{"compound": "Sn3ZnPb2Se6", "space_group": "C2/m, monoclinic", "method": "MACE-MPA-0 (machine-learned potential)", "mean atomic volume [Å^3/atom]": 28.0}
{"compound": "AlB4N5", "space_group": "I-4m2, tetragonal", "system": "-1.5% biaxial strain in the (001) plane", "method": "PET-OMAD-S (machine-learned potential)", "mean atomic volume [Å^3/atom]": 6.5}
{"compound": "B19 AuTi", "space_group": "Pmma, orthorhombic", "method": "GGA-PBEsol", "mean atomic volume [Å^3/atom]": 16.2, "experimental value": "AuTi (Pm-3m): volume 17.23 Å³/atom (diffraction)"}
{"compound": "ordered Rb0.5K0.5LiSe", "space_group": "P4mm, tetragonal", "system": "-1.5% biaxial strain in the (110) plane", "method": "GGA-PBEsol", "mean atomic volume [Å^3/atom]": 24.3}
{"compound": "Al2GaN3", "space_group": "P4/nmm, tetragonal", "method": "BLYP", "mean atomic volume [Å^3/atom]": 9.2}
{"compound": "wolframite-type TaGaO4", "space_group": "P2/c, monoclinic", "method": "OFR2", "mean atomic volume [Å^3/atom]": 10.6}
{"compound": "ordered K1.5Na0.5N2I", "space_group": "Cm, monoclinic", "method": "GGA-PBEsol", "mean atomic volume [Å^3/atom]": 26.4}
{"compound": "Mo3N", "space_group": "P-6m2, hexagonal", "method": "HSE06 hybrid DFT", "mean atomic volume [Å^3/atom]": 12.9}